Simulation summary

According to GGA-PBEsol, PdCd2Al (Pm) has an electronic density of states near the Fermi level (within about 0.4 eV) of 0.328 states/eV per atom.
At the r2SCAN+rVV10 level, a (100)-oriented Ga5W2 surface (P4/mbm) (t_film = 9.1 Å) shows an electronic density of states near the Fermi level (within about 0.2 eV) of 0.450 states/eV per atom.
According to r²SCAN, In3GaTe4 (P-1) has a lattice constant a of 4.362 Å, a cell parameter along the b axis of 7.486 Å and a lattice constant c of 7.549 Å.
At the PET-OMat-S (machine-learned potential) level, WVN2 (Imm2) shows a ΔEf of -0.82 eV per atom.
According to GGA-PBEsol, Al3Ga3As4P2 (Cm) has a density of 4.113 g/cc, an average nearest-neighbor distance of 2.402 Å, a lattice constant a of 17.23 Å, a cell parameter along the b axis of 3.961 Å, a lattice constant c of 7.926 Å and a lattice angle β of the conventional cell of 103.3 °.
According to GGA-PBE, a (110)-oriented Ni5Pt surface (Pmmm) (t_film = 8.4 Å) has an electronic density of states near the Fermi level (within about 0.2 eV) of 1.714 states/eV per atom, a spin polarization near the Fermi level of -80.40 % and a largest local magnetic moment (spin contribution) of 0.738 Bohr magnetons.
In experiments on La2Hf2O7 (Fd-3m), a = 10.792 Å (polycrystal, 295 K, synchrotron X-ray diffraction). At the GGA-PBE level, lanthanum hafnate pyrochlore shows a lattice constant a of 10.83 Å.
According to GGA-PBEsol, a (010)-oriented Ge2N2O surface (Cc) (t_film = 5.4 Å) has an average nearest-neighbor distance of 1.838 Å, a film thickness (nucleus to nucleus) of 2.999 Å and a shortest interatomic contact of 1.799 Å.
At the GGA-PBEsol level, a (11-20)-oriented AlAg surface (P-6m2) (t_film = 5.8 Å) shows a work function of 4.10 eV.
At the vdW-DF-C09 level, a (0001)-oriented ZrCu2P2 surface (P-3m1) (t_film = 6.1 Å) shows an electronic density of states near the Fermi level (within about 0.2 eV) of 0.174 states/eV per atom.
According to GGA-PBE, a fluorine dopant on an oxygen site (F(O)) (next to 2 Zr) in ZrNbO4 (P-4m2) (1/16 substitution) has a substitutional energy of 0.86 eV.
At the GGA-PBEsol level, N substituting for O (site 10 of 10) in Ta3VO10 (Pm) (10% N) shows a cell spin magnetic moment of 1 Bohr magnetons and a largest local magnetic moment (spin contribution) of 0.660 Bohr magnetons.
At the r2SCAN+rVV10 level, a neutral F interstitial in LiF (Fm-3m) (32-atom cell) shows a cell spin magnetic moment of 1 Bohr magnetons and a largest local magnetic moment (spin contribution) of 0.435 Bohr magnetons.
Experimentally, bulk ZrO2 (monoclinic, P21/c) has a smallest direct gap of 5.3 eV (electron energy loss spectroscopy). According to PBE0@PBE, a (001)-oriented cotunnite-type zirconia surface (t_film = 9.7 Å) has a calculated min. direct gap of 6.212 eV.
According to WC+SOC, MgCd2Cl6 (P-31m) (remark: doubtful) has a directionally averaged hole effective mass (harmonic mean) of 1.378 m0.
Experimentally, Mg0.5Zn0.5O (alloy) has a band gap of 4.5 eV (film). At the r²SCAN level, a copper dopant on a magnesium site (Cu(Mg)) in ordered Mg0.5Zn0.5O (P3m1) (1/9 substitution) shows a calculated largest energy gap near the Fermi level of 0.897 eV and a calculated highest occupied to lowest unoccupied eigenvalue gap of 0.717 eV.